Computed values

compound; theory; GH [GPa]; VRH Young's modulus [GPa]; elastic stiffness constant C11 [GPa]; elastic stiffness constant C12 [GPa]; elastic stiffness constant C44 [GPa]; Poisson's ratio (Voigt–Reuss–Hill average); experimental value
diamond cubic Si; MACE-MPA-0 (machine-learned potential); 49.16; 124.0; 127.3; 65.87; 67.36; 0.261; shear modulus = 66.6 GPa (isotropic aggregate from single-crystal elastic data), Young's modulus = 169 GPa (single crystal, bulk crystal), C11 = 166 GPa (cubic, single crystal, 298 K), C12 = 63.9 GPa (diamond cubic, single crystal, 300 K, picosecond acoustics phonon imaging), C44 = 79.6 GPa (diamond, single crystal, pure), Poisson's ratio = 0.28 (298 K)